crystal  symmetry  system  method  result  experiment
Sc8SnSb5  I-4  Pb substituting for Sb (site 1 of 2), 1 in 10  r²SCAN  lattice constant a 8.720 Å; lattice constant c 8.687 Å; mean distance from the doped site to its 8 nearest neighbours 3.043 Å; change in volume per atom 0.489 %  -
FrNa2Cu3P2  R-3m  -  r²SCAN  lattice constant a 5.211 Å; lattice constant c 24.17 Å  -
In$_{2}$Ga$_{2}$AlN$_{5}$  C2  -  r²SCAN  lattice constant a 10.34 Å; lattice constant b 4.685 Å; lattice constant c 7.328 Å; density 6.087 g/cm³; mean distance to the nearest neighbour 1.963 Å; β of the conventional cell 134.2 °  -
FeCo4Ni4  I4/mmm  Pt substituting for Ni, 1 in 12  r²SCAN  lattice constant a 7.444 Å; lattice constant c 3.565 Å; mean distance from the doped site to its 12 nearest neighbours 2.535 Å; change in volume per atom 2.107 %  -
Na2CdSnBr6  R3  In substituting for Sn, 1 in 4  r²SCAN  lattice constant a 7.317 Å; lattice constant c 19.82 Å; mean distance from the doped site to its 6 nearest neighbours 2.927 Å; change in volume per atom -0.515 %  -
Ruddlesden-Popper Ba2SnO4  I4/mmm  C substituting for O (next to 1 Sn), 25% C  HSE  lattice constant a 4.257 Å; lattice constant c 13.71 Å; mean distance from the doped site to its nearest neighbour 2.212 Å; change in volume per atom 8.628 %  -
Ca2SnO4  Pbam  -  r²SCAN  lattice constant a 5.745 Å; lattice constant b 9.713 Å; lattice constant c 3.266 Å  a = 5.75, b = 9.699, c = 3.266 Å (orthorhombic Pb2PtO4-type, powder XRD, on the paper's own axes)
YZnIn$_{6}$  P4/mmm  -  r²SCAN  lattice constant a 6.673 Å; lattice constant c 4.329 Å  -